compound & space group & functional & cell volume per atom [Å^3/atom] & measured \\
\hline
KTaO$_{3}$ & Amm2, #38 & PBE & 13.1 & KTaO3 (Pm-3m): volume 12.69 Å³/atom (298 K, diffraction) \\